With HSE06, we obtain for InGaAsP (space group P-4m2) (-0.75% uniaxial strain along [001]) a calculated band gap Eg of 1.2 eV.
With PBEsol, we obtain for AcAg2BS4 (space group I222) (-3.6% uniaxial deformation along [100]) a frequency of the lowest Γ-point optical mode (negative values denote imaginary frequencies) of 40.70 cm⁻¹.
With PBEsol, we obtain for ordered PbCdS1.5Se0.5 (space group R-3m) a bulk modulus B0 of 69 GPa.
Calculations on ordered Zr0.75Ti0.25Se2 (space group Cm) with PBEsol yield a bulk modulus B0 of 68 GPa.
Calculations on HfZr2VN4 (space group P3m1) with PBEsol yield a heat of formation of -1.6 eV atom⁻¹.
Calculations on Cd3S2Se (space group Immm) with HSE06 (remark: doubtful: it includes the strain energy of another functional's geometry) yield a heat of formation of -0.6 eV atom⁻¹.
With PET-MAD-S 1.6 (machine-learned potential), we obtain for Ni3Sn (space group I4/mmm) ((110) in-plane biaxial strain of -1%) (remark: without LO-TO splitting) a highest optical phonon frequency at Γ of 265 cm⁻¹.
With mBEEF, we obtain for PdSnF6 (space group R-3) ((0001) in-plane biaxial strain of -0.75%) a calculated band gap Eg of 0.0 eV.
Calculations on Si3P4 (space group P63/m) with PET-OMat-S (machine-learned potential) yield a volume of 22 Å3/atom.
With rev-vdW-DF2, we obtain for AuIn2SbTe2 (space group I-4m2) a volume of 35 Å3/atom.
With PBEsol, we obtain for Li5PS (space group P4/mmm) a harmonic mean of the directional hole effective masses of 0.431 m_e, a VRH shear modulus G of 38.64 GPa, a Hill-averaged Young's modulus of 89.39 GPa, an elastic stiffness constant C11 of 108.3 GPa and an elastic stiffness constant C12 of -1.18 GPa.
With PBEsol, we obtain for TaZr3 (space group Pmm2) a volume of 21 Å3/atom.
Calculations on rubidium azide (space group R-3m) with G0W0+BSE yield a lowest direct exciton binding energy of 3.789 eV, a lowest dipole-allowed exciton energy of 6.104 eV and a n(589 nm) with excitonic effects of 1.515.
Calculations on Fr2NaH3 (space group I4/mmm) with r2SCAN (remark: without LO-TO splitting) yield a highest optical phonon frequency at Γ of 830 cm⁻¹.
With LAK, we obtain for ZrRh2Ga (space group I4/mmm) a volume of 16 Å3/atom.
With HSE06, we obtain for YAgAu2 (space group P4/mmm) (remark: without LO-TO splitting) a highest optical phonon frequency at Γ of 145 cm⁻¹.
With r2SCAN, we obtain for Pd3Pt5Ag (space group Imm2) a calculated band gap Eg of 0.0 eV.
With r2SCAN+D4, we obtain for SrCaNCl (space group P63mc) a frequency of the lowest Γ-point optical mode (negative values denote imaginary frequencies) of 52.01 cm⁻¹, a ⟨ε∞⟩ of 4.302, a zero-frequency electronic refractive index (directional average) of 2.074 and a ne − no of -0.092.
With PET-MAD-S 1.6 (machine-learned potential), we obtain for Mg7HgO8 (space group Pmmm) a bulk modulus B0 of 151 GPa.
With PET-OMAD-S (machine-learned potential), we obtain for InAl5Sb6 (space group R3) (remark: without LO-TO splitting) a highest optical phonon frequency at Γ of 312 cm⁻¹.
Calculations on ordered Ta0.6Nb0.4N (space group P-6m2) with LDA yield a density of states within about 0.2 eV of the Fermi energy of 0.081 states/eV per atom.
Calculations on CaCdSi (space group P4/nmm) (at the lattice parameters of CaMgSi) with r2SCAN (remark: doubtful) yield a bulk resistivity at room temperature of 82 μΩ·cm.
Calculations on lithium hexafluorobismuthate (space group P312) with PBEsol yield a frequency of the lowest Γ-point optical mode (negative values denote imaginary frequencies) of 105.5 cm⁻¹.
Experiment gives WSCl4 (P-1) a volume of 26.27 Å³/atom (diffraction). With r2SCAN+D3(BJ), we obtain for WSCl4 (space group P-1) a volume of 26 Å3/atom.
With r2SCAN+rVV10, we obtain for SiTiN2O (space group I4mm) a volume of 12 Å3/atom.
With PBEsol, we obtain for TaNiSi (space group F-43m) (biaxially strained by +2% in the (001) plane, cell otherwise fixed) a bulk resistivity at room temperature of 65 μΩ·cm.
In the lab, unstrained BeS (F-43m) shows a band gap of 5.5 eV. Calculations on beryllium monosulfide (space group P42/mnm) (biaxially strained by +4.5% in the (001) plane, cell otherwise fixed) with HSE06 yield a calculated band gap Eg of 4.6 eV.
With PET-OMAD-S+D3(BJ) (machine-learned potential), we obtain for GaBr (space group C2/m) a volume of 29 Å3/atom.
Calculations on LiNi (space group R-3m) (at the lattice parameters of MgNi) with HSE06 yield a density of states within about 0.2 eV of the Fermi energy of 0.286 states/eV per atom, a spin polarization near EF of -25.56 % and a largest local spin magnetic moment μ_spin of 0.830 Bohr magnetons.
Calculations on ordered Cs0.25Rb0.25K0.5I (space group P2/m) with r2SCAN yield a frequency of the lowest Γ-point optical mode (negative values denote imaginary frequencies) of 25.44 cm⁻¹.
Calculations on ZrAgAl (space group P-6m2) (+1.5% uniaxial deformation along [0001]) with SOGGA yield a density of states within about 0.2 eV of the Fermi energy of 0.671 states/eV per atom, an average electron speed at the Fermi level of 3.706 10⁵ m/s, an energy difference ΔE with respect to the unstrained lattice of 0.630 meV per atom and a σ (uniaxial, tension positive) of 1.268 GPa.
With r2SCAN, we obtain for LiLaTe2 (space group R-3m) a frequency of the lowest Γ-point optical mode (negative values denote imaginary frequencies) of 86.84 cm⁻¹, a ⟨ε∞⟩ of 7.165, a zero-frequency electronic refractive index (directional average) of 2.677 and a ne − no of -0.181.